First-principles data

Q: What does B3PW91 give for ordered Hf0.5Ti0.5S2 (I-4)?
A: The computed bandgap is 2.86 eV.

Task: estimate the HSE06+D3(BJ) result for ordered HfVS0.5Se3.5 (P3m1).
Answer: computed bandgap 0.00 eV

Q: What does DFT-HSE06 give for intermetallic LaPd4Al3 (C2/m) (under biaxial strain of -1% in the (0001) plane)?
A: The computed bandgap is 0.00 eV.

Q: What does DFT-HSE06 give for BaFeSbO6 (P312) (spins alternating (10-11) planes)?
A: The computed bandgap is 2.76 eV.

Task: estimate the rSCAN result for YWAs3 (P21/m) (-1% biaxial strain in the (001) plane).
Answer: computed bandgap 0.00 eV

Task: estimate the r2SCANh result for the cobalt tungsten silicide Co2WSi3 (P-4m2) ((001)-plane biaxial strain: +1.6%, cell clamped out of plane).
Answer: computed bandgap 0.85 eV

Task: estimate the DFT-PBEsol result for the sodium niobium sulfide NaNbS2 (P-6m2).
Answer: computed bandgap 0.47 eV

Q: What does DFT-PBEsol give for the calcium copper arsenide CaCu6As2 (P4/mmm) (+1.12% [110]/[001] shear strain)?
A: The computed bandgap is 0.00 eV.

Q: What does HISS give for Co4Pt5Cu (P4/mmm) (+2% biaxial strain in the (001) plane)?
A: The computed bandgap is 0.00 eV.

Q: What does DFT (LDA) give for C14H8Se2 (P21/c) (+2% biaxial strain in the (100) plane, other dimensions held)?
A: The computed bandgap is 2.35 eV.

Task: estimate the DFT (LDA) result for ordered Ga0.625Al0.375Se0.625S0.375 (P3m1).
Answer: computed bandgap 1.13 eV

Q: What does DFT-r2SCAN give for the zinc tin chloride ZnSnCl6 (R-3)?
A: The computed bandgap is 2.40 eV.

Task: estimate the DFT-PBEsol result for the yttrium scandium indium nitride YSc2In2N5 (Imm2).
Answer: computed bandgap 1.17 eV

Task: estimate the DFT-PBEsol result for GaNiO6Si2 (R3) (R3-ordered, unlike-pair fraction 46%).
Answer: computed bandgap 0.00 eV

Task: estimate the DFT-HSE06 result for the indium silver antimonide In2AgSb (Amm2).
Answer: computed bandgap 0.00 eV

Task: estimate the DFT-r2SCAN result for Li3AuS2 (R32).
Answer: computed bandgap 3.19 eV

Q: What does DFT-r2SCAN give for ordered ZnS0.5Se0.5 (Cmc21)?
A: The computed bandgap is 2.07 eV.

Task: estimate the DFT-r2SCAN result for Na6O7Si2 (P2/c) (same cell size and shape as Ag6Si2O7).
Answer: computed bandgap 3.72 eV

Q: What does DFT (LDA) give for L12 FePd3 (at a pressure of 7.5 GPa)?
A: The computed bandgap is 0.00 eV.
Measurements on FePd3 (Pm-3m) at ambient pressure find a band gap of 0 eV (a metal, no gap).

Task: estimate the evGW0@r2SCAN result for stishovite (O2Si) (P42/mnm).
Answer: computed bandgap 8.77 eV
Measurements on it find an optical gap of 8.75 eV (single crystal, 290 K, optical absorption threshold).

Q: What does SOGGA11-X give for BSb (P42/mnm)?
A: The computed bandgap is 2.80 eV.

Q: What does BEEF-vdW give for SrWF6 (P312)?
A: The computed bandgap is 0.00 eV.

Q: What does PBEsol+DMFT give for the scandium iridium cobalt silicide ScIrCoSi (F-43m)?
A: The computed bandgap is 0.00 eV.

Q: What does DD-PBE0 give for the cadmium lead selenide CdPb4Se5 (I4/mmm) ((110)-plane biaxial strain: +2%, cell clamped out of plane)?
A: The computed bandgap is 0.73 eV.

Task: estimate the DFT-HSE06 result for the iron vanadium sulfide FeV2S4 (C2/m) (remark: doubtful: the cell isn't fully relaxed).
Answer: computed bandgap 0.98 eV

Q: What does DFT-r2SCAN give for AuCaLaSSe2 (Cmcm) (at a pressure of 8 GPa)?
A: The computed bandgap is 1.52 eV.

Task: estimate the DFT-HSE06 result for RbNa2MnO4 (I-4) (on the lattice of RbNa2ReO4).
Answer: computed bandgap 3.34 eV

Q: What does DFT-r2SCAN give for RhNi2Cu2Al5 (P4mm) (-1% biaxial strain in the (001) plane)?
A: The computed bandgap is 0.00 eV.

Task: estimate the TPSS result for the lithium gallium tin selenide LiGaSnSe4 (Aem2).
Answer: computed bandgap 1.14 eV

Task: estimate the DFT-HSE06 result for Pt2Al (Pmma) (+3% biaxial strain in the (001) plane).
Answer: computed bandgap 0.00 eV

Q: What does r2SCANh give for BrCN (R3m)?
A: The computed bandgap is 6.52 eV.

Q: What does DFT-r2SCAN give for intermetallic Mn3Fe9NiPd2 (Cm) (same cell size and shape as Mn3Fe9Co2Ni)?
A: The computed bandgap is 0.00 eV.